Calculated properties

## manganese monogermanide (No. 191), FM
LDA results
calculated electronic band gap: 0.0 eV
measured: MnGe (P213): band gap = 0 eV (a metal, no gap)

## Ag4BaSb2 (No. 166)
r²SCAN results
E_form: -0.4 eV/atom